Simulation summary

- MgLiRbF4 in P4/mmm, no. 123: LDA conduction-band effective mass 0.56 m0
- InAgPdMn in F-43m, no. 216: PBEsol (remark: without LO-TO splitting) ω_max(Γ) 178 cm^-1
- RuLaSrBaO6 in R3, no. 146: PBE max. atomic spin moment ms 1.552 Bohr magnetons
- Sn2SeS3 in R-3m: r2SCAN B0 43 GPa
- CuPt in P3m1, no. 156, +0.75% (0001) biaxial strain: r2SCAN volume 13.8 A^3/atom
- KLaO2 in P6_3/mmc, no. 194, under 1.5 GPa pressure: r2SCAN length of lattice vector a 3.738 Å, lattice parameter c 14.36 Å, D_calc 4.013 g cm⁻³, ⟨dNN⟩ 2.442 Å; vs lab value: KLaO2 (α-NaFeO2 type, R-3m) at ambient pressure: density = 4.68 g/cm³ (powder, directly measured, not X-ray density)
- B1 tantalum monocarbide: r2SCAN (remark: without LO-TO splitting) ω_max(Γ) 541 cm^-1
- V6CN5 in P2/m, no. 10, -1% (001) biaxial strain: PET-MAD-S 1.6 (machine-learned potential) volume 8.6 A^3/atom
- Cd8S5Se3 in Pm, no. 6, under uniaxial strain of +0.5% in the [001] direction: LDA length of lattice vector a 6.757 Å, lattice constant b 4.138 Å, lattice parameter c 14.46 Å, D_calc 5.326 g cm⁻³, ⟨dNN⟩ 2.520 Å, shortest bond length from Se to its first coordination sphere 2.588 Å
- MgSiAs2 (magnesium silicon arsenide) in R-3m, no. 166: PBEsol lowest ω_opt(Γ) (< 0 if imaginary) 116.3 cm^-1
- cubic perovskite potassium trifluorozincate: PBE volume 14.0 A^3/atom; vs lab value: volume = 13.29 Å³/atom (diffraction)
- Cu2CoMo in Amm2, no. 38, under uniaxial strain of +2% in the [100] direction: PBE volume 12.7 A^3/atom
- Pb2SiC in Cm, no. 8: r2SCAN formation energy from the elements 0.61 eV/atom
- low kalsilite (AlKSiO4): PBEsol length of lattice vector a 5.158 Å, lattice parameter c 8.807 Å, D_calc 2.588 g cm⁻³, ⟨dNN⟩ 1.832 Å, shortest bond length from K to its first coordination sphere 2.930 Å, maximum distance from K to its first-shell neighbors 2.978 Å; vs lab value: a = 5.16, c = 8.69 Å (kalsilite), density = 2.61 g/cm³ (kalsilite, hexagonal, specific gravity of mineral)
- Sn5Ge2Si3 in R3m, no. 160, +3% strain along [0001], no Poisson relaxation: PBEsol+SOC calculated Eg 0.00 eV
- Sr2SnRuO6 in P4/mmm: SevenNet-l3i5 (machine-learned potential) volume 13.3 A^3/atom
- FePtPdNi in Pmmm: PET-OMat-S (machine-learned potential) volume 13.6 A^3/atom
- Al2GaIn3Sb6 in Cm, no. 8, under uniaxial strain of +2.4% in the [100] direction: PBEsol length of lattice vector a 15.22 Å, lattice constant b 4.473 Å, lattice parameter c 12.60 Å, D_calc 5.152 g cm⁻³, ⟨dNN⟩ 2.718 Å, shortest bond length from In to its first coordination sphere 2.787 Å
- alpha′-V2NaO5: PBEsol max. atomic spin moment ms 0.347 Bohr magnetons
- WSSe in R3m, +1.5% biaxial strain in the (0001) plane: PBE+D3(BJ) length of lattice vector a 3.268 Å, lattice parameter c 18.41 Å, D_calc 8.628 g cm⁻³, ⟨dNN⟩ 2.462 Å, shortest bond length from W to its first coordination sphere 2.422 Å, maximum distance from W to its first-shell neighbors 2.542 Å
- CuGaBr4, sheet, +4% biaxial strain in its plane: PBEsol ionization potential 5.25 eV
- Ru4GeSi3 in R3, no. 146, +4.5% strain along [0001], no Poisson relaxation: MACE-MPA-0 (machine-learned potential) E_strained − E_unstrained 24.55 meV per atom, uniaxial stress σ (positive in tension) 11.98 GPa
- MoHfN2 in P-3m1, no. 164: PBEsol volume 10.5 A^3/atom
- InBAs2 in P-4m2, no. 115: LDA lowest ω_opt(Γ) (< 0 if imaginary) 74.06 cm^-1
- ScSi2NbO8 in I-4m2, no. 119, -1.2% (110) biaxial strain: r2SCAN conduction-band effective mass 1.93 m0
- Al2In2P3As in Amm2, no. 38: PET-OMat-S (machine-learned potential) formation energy from the elements -0.39 eV/atom
- Nb2AlC MAX phase in P63/mmc: r2SCAN D(E) averaged from about 0.2 eV below to about 0.2 eV above EF 0.369 states/eV per atom
- Ni7Dy3Ge4 in Pnnm, no. 58: PBE formation energy from the elements -0.58 eV/atom
- La2Mn2O7 in Fd-3m: LDA+U net magnetization 0.55 μB/atom
- Pb2ZrSnO6 in P4/mmm: SevenNet-0 (machine-learned potential) volume 14.5 A^3/atom
- SnPdNiAu in P3m1, no. 156: PBEsol D_calc 12.02 g cm⁻³, ⟨dNN⟩ 2.593 Å, length of lattice vector a 3.101 Å, lattice parameter c 7.979 Å, Au-site bond length averaged over the 12 nearest neighbours 2.966 Å
- WMoSe4, sheet, +1% biaxial strain in its plane: PBE direction-averaged hole mass mh (harmonic mean) 0.524 m0, E_strained − E_unstrained 2.437 meV per atom, mean normal membrane stress (tension positive) 1.329 N/m